How well do first-principles methods describe CsAuF6 (R-3)?

### Lattice constant c
| source | value | notes |
|---|---|---|
| experiment | 8 Å | powder XRD |
| HSE06 | 8.195 Å | calculated |
| r2SCAN | 7.973 Å | calculated |

### Lattice constant a
| source | value | notes |
|---|---|---|
| experiment | 7.81 Å | powder XRD |
| r2SCAN | 7.866 Å | calculated |
| HSE06 | 8.103 Å | calculated |

### Highest zone-center phonon (calculated without LO-TO splitting)
| source | value | notes |
|---|---|---|
| experiment | 640 cm⁻¹ | powder, infrared absorption |
| PBEsol | 614 cm⁻¹ | calculated |
| r2SCAN | 623.3 cm⁻¹ | calculated |
| r2SCAN+D3(BJ)-ATM | 624.3 cm⁻¹ | calculated |